Computed values

Formula, Space group, Case, Theory, Remark, Result, measured
Mg2CdZnS4, R3m, "P_S (next to 1 Mg and 3 Zn), 1 in every 16 substituted", PBEsol, doubtful, net spin moment of the cell 1.002 μB; largest spin moment on one atom 0.250 μB, -
Bi2FeAlO6, R3, -, PBE+U, -, calculated widest gap near the Fermi level 1.842 eV; calculated gap between filled and empty levels 1.842 eV, -
SnGeSi2O8, P-1, -, WC, -, calculated band gap 2.45 eV, -
Cd2SSe (11-20), R3m, 4.2 Å thick film, AM05, -, electron affinity 3.63 eV, -
skutterudite CoSb3, -, "neutral V_Co, antimony-rich, 32 atoms/cell", SCAN, doubtful: it includes the strain energy of another functional's geometry, formation energy 1.43 eV, -
Sn4Se5S3, Cm, "sheet, 2 layers", r²SCAN+D3(BJ), -, cleavage energy 0.31 J/m2, -
ScInN2 (1 1 0), P4/mmm, 11.3 Å thick film, LDA, -, electron affinity 3.92 eV, -
WMo2Si6, C222, -, HSE06, -, calculated smallest direct gap 1.067 eV, -
tetragonal SrTiO3, I4/mcm, -, SCAN, -, calculated band gap 2.27 eV, "band gap = 3.22 eV (perovskite, single crystal, 8 K, photoluminescence)"
Na5Cl3I2 (1 0 0), C2/m, 12.3 Å thick film, PBE, -, mean distance to the nearest neighbour 2.779 Å; distance between the film's outermost nuclei 12.12 Å; shortest distance between two atoms 2.598 Å, -
Ru5Pt (0 1 0), Pmmn, 6.4 Å thick film, SevenNet-0 (machine-learned potential), -, surface energy 3.16 J/m2, -
MgCdS2, R-3m, "In substituting for Cd, 1 in 7", MS2, doubtful: it includes the strain energy of another functional's geometry, substitution energy 0.67 eV, -
ScGa3In2N6, Pm, -, HSE06, -, calculated band gap 1.69 eV, -
Td-WTe2, -, "two-dimensional crystal, 1L", r²SCAN+rVV10, "doubtful: the average over energy may be far from the value at the Fermi level itself, and can even change the other way", density of states within about 0.2 eV of the Fermi level 0.148 states/eV per atom, -
Sr5CaNb2O8, I4/mmm, -, r2SCAN, -, calculated band gap 0.00 eV, -
GeSi2N4, Pm, "C_N (site 6 of 8), 1 in every 16 substituted", PBE+D3(BJ), -, calculated widest gap near the Fermi level 2.320 eV; calculated gap between filled and empty levels 0.522 eV, -